Calculated properties

PW91 run on NiFe in C2/m, -1.5% uniaxial strain along [010] finished: average DOS within approximately ±0.2 eV of the Fermi level = 0.972 states/eV per atom, average band velocity magnitude at E_F = 2.636 10⁵ m/s, near-E_F spin polarization = -61.29 %, largest on-site spin moment = 2.540 μB [experimental value: unstrained NiFe (alloy, Fm-3m): ordered moment 2.6 μB (for Fe, neutron diffuse scattering)]